Calculated properties

Within HSEsol, ordered ZnTe$_{0.25}$Se$_{0.75}$ (space group R3m, No. 160) is found to have a mean atomic volume of 24 Å³ per atom.
In the lab, V6Si5 (Ibam) shows a volume of 13.22 Å³/atom (diffraction). Within r2SCAN, V6Si5 (space group Ibam) is found to have a mean atomic volume of 13 Å³ per atom.